Calculated properties

Al2Hf2O7 (C2/m)
functional: HSE06@PBE
computed band gap E<sub>g</sub>: 5.41 eV

B2 AuZn (#221)
functional: DFT (PBEsol)
volume per atom: 15.3 Å³ per atom
observed: volume 16.23 Å³/atom (diffraction)

ReSn2Ti2Se10, 2D sheet
functional: DFT (PBE)
average nearest-neighbor distance: 2.579 angstrom
thickness excluding van der Waals radii: 3.292 angstrom
lattice parameter along the a axis: 6.309 angstrom
lattice constant b: 18.41 angstrom
average Re-site bond length (6 nearest neighbors): 2.540 angstrom

CaMg9Co2 (P6/mmm), -0.8% uniaxial strain along [1-100]
functional: DFT (PBEsol)
density of electronic states g(E) within roughly 0.4 eV on either side of the Fermi level: 0.707 states/eV per atom
E<sub>strain</sub>: 0.156 meV/atom
axial stress under uniaxial loading (tensile positive): -0.272 GPa

cubic intermetallic Li<sub>12</sub>EuZn (#226)
functional: PBE+U
formation energy: -0.01 eV per atom

tetragonal Mg<sub>4</sub>Ir<sub>10</sub>CoNiB<sub>4</sub> (#83), under biaxial strain of -2.4% in the (001) plane
functional: DFT (PBEsol)
lattice parameter along the a axis: 9.091 angstrom
unit cell dimension c: 2.938 angstrom
calculated density: 14.91 g cm⁻³
average nearest-neighbor distance: 2.257 angstrom
minimum first-shell distance around Co: 2.508 angstrom
distance from Co to its farthest first-shell neighbor: 2.508 angstrom

α-trisilicon tetranitride, under biaxial strain of -0.8% in the (0001) plane
functional: DFT (PBEsol)
remark: without LO-TO splitting
ω<sub>max</sub>(Γ): 1024 cm^-1
observed: unstrained Si3N4 (P31c): highest zone-centre phonon 1034 cm⁻¹ (powder, Raman spectroscopy at room temperature)

ZrPtS<sub>2</sub>Se<sub>2</sub>, atomically thin sheet, +4.5% uniaxial strain along the shortest lattice vector
functional: r2SCAN meta-GGA
average electron effective mass: 0.43 mₑ

tetragonal ZrTi<sub>3</sub>O<sub>8</sub> (zirconium titanium oxide) (#115), under biaxial strain of +1.2% in the (001) plane
functional: DFT (PBE)
volume per atom: 12.5 Å³ per atom

orthorhombic MgZn<sub>3</sub>S<sub>4</sub> (magnesium zinc sulfide) (#38)
functional: PBE+D3(BJ)
computed lowest direct band-gap energy E<sub>dir</sub>: 2.333 eV
observed: Zn0.75Mg0.25S (alloy, P63mc): band gap 3.95 eV (film, 300 K, optical transmission)

trigonal SnSiGe<sub>2</sub> (#156), ε_[11-20] = -2.4%, uniaxial
functional: GFN1-xTB (tight binding)
volume per atom: 25.3 Å³ per atom

hexagonal NbPI (#187)
functional: DFT-LDA
computed band gap E<sub>g</sub>: 0.00 eV

hexagonal Y<sub>2</sub>InGaO<sub>6</sub> (yttrium indium gallium oxide) (#187)
functional: DFT (PBEsol)
average electron effective mass: 0.37 mₑ

RuCuAl (Fmmm)
functional: DFT (PBEsol)
density of electronic states g(E) within roughly 0.2 eV on either side of the Fermi level: 0.590 states/eV per atom

tetragonal MgZnO<sub>2</sub> (magnesium zinc oxide) (#141), +1% [100] uniaxial strain, lateral dimensions fixed
functional: HSE06@PBE
computed band gap E<sub>g</sub>: 3.74 eV
observed: Mg0.5Zn0.5O (alloy): band gap 4.5 eV (film)

hexagonal zinc tin nitride (#187)
functional: r²SCAN+D3(BJ)
volume per atom: 14.6 Å³ per atom

Bi4OSe4Te (Cm)
functional: MACE-MPA-0+D3(BJ) (machine-learned potential)
volume per atom: 28.8 Å³ per atom

Ba2BiTaO6 (R-3), +2% biaxial strain in the (0001) plane, other dimensions held
functional: DFT (PBE)
E<sub>strain</sub>: 10.90 meV/atom
average of the two in-plane principal stresses (tension taken as positive): 5.318 GPa

trigonal W<sub>2</sub>MoCrN<sub>4</sub> (tungsten molybdenum chromium nitride) (#164)
functional: MACE-MPA-0 (machine-learned potential)
VRH shear modulus G: 185.9 GPa
E<sub>Hill</sub>: 484.3 GPa
C<sub>11</sub>: 628.2 GPa
C<sub>12</sub>: 304.4 GPa
C<sub>13</sub>: 256.0 GPa
C<sub>33</sub>: 800.4 GPa

monoclinic GeSiO<sub>4</sub> (#3), -1.5% [001] uniaxial strain, lateral dimensions fixed
functional: HSE06@PBE
computed lowest direct band-gap energy E<sub>dir</sub>: 6.440 eV

Cs2AgYCl6 (Fm-3m), -2% biaxial strain in the (001) plane
functional: MS2
computed lowest direct band-gap energy E<sub>dir</sub>: 4.197 eV

monoclinic GeHfO<sub>4</sub> (#11), ε_[100] = -1.5%, uniaxial
functional: DFT (PBEsol)
volume per atom: 17.2 Å³ per atom
observed: unstrained GeHfO4 (I41/a): volume 10.34 Å³/atom (diffraction)

orthorhombic Sc<sub>2</sub>AlInN<sub>4</sub> (scandium aluminum indium nitride) (#74), Imma ordering, 62% unlike pairs
functional: rev-vdW-DF2
remark: doubtful: it includes the strain energy of another functional's geometry
formation energy: -1.27 eV per atom

trigonal Sc<sub>2</sub>Ge<sub>2</sub>Te<sub>5</sub> (#164)
functional: GW (G0W0 from PBE)
computed band gap E<sub>g</sub>: 1.03 eV